First-principles data

Q: What does PBE+D3(BJ) give for Ti2SiTe6 (space group C2/m, No. 12) (+1% equibiaxial strain in (001))?
A: The density of states within about 0.2 eV of the Fermi level is 0.459 states/eV per atom and the mean in-plane stress, positive in tension is 0.948 GPa.

Q: What does DFT (LDA) give for NiZnTe2 (space group R3m, No. 160)?
A: The volume is 24.0 Å³ per atom.

Q: What does DFT (r2SCAN) give for NbNiGe2Si2 (space group C2, No. 5)?
A: The density of states within about 0.2 eV of the Fermi level is 0.560 states/eV per atom.

Q: What does DFT (PBE) give for Ni4GeSi3 (space group P2_1, No. 4)?
A: The volume is 12.7 Å³ per atom.

Q: What does BLYP give for Fe2CoPd5 (space group P4/mmm) (-0.75% biaxial strain in the (100) plane)?
A: The density of states within about 0.2 eV of the Fermi level is 0.681 states/eV per atom, the spin polarisation near the Fermi level is -60.55 % and the largest spin moment on one atom is 3.144 μB.

Q: What does PW91 give for Fe5Co3Pt2 (space group P4/mmm, No. 123) (-3% (001) biaxial strain, out-of-plane dimension fixed)?
A: The net magnetic moment is 1.93 μB per atom.

Q: What does DFT (PBEsol) give for CrFeHgZn (space group P4mm, No. 99) (at p = 2 GPa) (remark: not the ground state)?
A: The change in volume is -1.570 %.

Q: What does PW91 give for CdSn3O4 (space group Pm-3m, No. 221) (with the lattice vectors of CdNi3O4)?
A: The density of states within about 0.2 eV of the Fermi level is 0.150 states/eV per atom.

Q: What does DFT (PBE) give for Li2MgSi2O6 (space group R-3, No. 148) (at p = 6 GPa)?
A: The hole mass (harmonic mean over directions) is 2.268 m_e.

Task: estimate the Stillinger-Weber (force field) result for CdHgZn2Se4 (space group P3m1).
Answer: shear modulus (Hill average) 26.54 GPa, Young's modulus (Hill average) 69.35 GPa, elastic constant C11 106.3 GPa, elastic constant C12 45.22 GPa, elastic constant C13 36.84 GPa and elastic constant C33 90.70 GPa

Q: What does PBE+D3(BJ) give for InGa3TeSe3 (space group P3m1, No. 156)?
A: The hole mass (harmonic mean over directions) is 0.130 m_e.

Q: What does LAK give for rutile IrO2 (-2.25% equibiaxial strain in (001))?
A: The density of states within about 0.2 eV of the Fermi level is 0.451 states/eV per atom.

Q: What does DFT (PBEsol) give for tetragonal SrZrO3 (space group I4/mcm) (-1.2% biaxial strain in the (001) plane)?
A: The volume is 13.5 Å³ per atom.
Experiment gives unstrained SrZrO3 (Pnma) a volume of 13.79 Å³/atom (diffraction).

Q: What does PET-OMat-S (machine-learned potential) give for Li2InSn (space group Fm-3m, No. 225) (at p = 2 GPa)?
A: The volume is 18.9 Å³ per atom.

Task: estimate the MS2 result for ZrNb2TiSi4 (space group Pmm2) (remark: doubtful).
Answer: volume 16.0 Å³ per atom

Q: What does DFT (r2SCAN) give for HfTi7Si8 (space group Fmmm) (+2% biaxial strain in the (100) plane)?
A: The longest distance from Ti to its first shell of neighbours is 2.947 Å and the strain normal to the (100) plane is -1.860 %.

Task: estimate the DFT (r2SCAN) result for K2NiF6 (space group Fm-3m, No. 225) (with the lattice vectors of Rb2NiF6).
Answer: calculated smallest direct gap 2.451 eV

Q: What does DFT (PBEsol) give for niningerite (MgS) (-1% equibiaxial strain in (001)) (remark: without LO-TO splitting)?
A: The highest zone-center phonon frequency is 266 cm⁻¹.
In the lab, unstrained MgS (Fm-3m) shows a highest zone-centre phonon of 240 cm⁻¹ (infrared spectroscopy).

Q: What does DFT (PBEsol) give for VTiSiN (space group R3m, No. 160) (at p = 1.5 GPa)?
A: The volume is 11.6 Å³ per atom.

Task: estimate the DFT (PBE) result for Zr6Al2CO (space group C2/m, No. 12) (+2.4% equibiaxial strain in (001)).
Answer: calculated band gap 0.00 eV

Task: estimate the vdW-DF2 result for fluorite-type CoSi2 (space group Fm-3m, No. 225) (+1.6% equibiaxial strain in (001)).
Answer: density of states within about 0.2 eV of the Fermi level 0.418 states/eV per atom, mean Fermi velocity 6.465 10⁵ m/s, energy relative to the unstrained cell 3.224 meV/atom and mean in-plane stress, positive in tension 2.478 GPa

Q: What does SevenNet-0 (machine-learned potential) give for NbOTe (space group Cmmm) (remark: without LO-TO splitting)?
A: The highest zone-center phonon frequency is 524 cm⁻¹.

Q: What does DFT (PBE) give for S (space group P3121)?
A: The elastic constant C33 is 92.66 GPa, the elastic constant C44 is 0.80 GPa and the Poisson's ratio (Hill average) is 0.251.
Experiment gives S (amorphous, glassy) a Poisson's ratio of 0.379 (273 K).

Q: What does DFT (PBE) give for MgCoO2 (space group P3m1, No. 156) (remark: not the ground state; without LO-TO splitting)?
A: The highest zone-center phonon frequency is 527 cm⁻¹.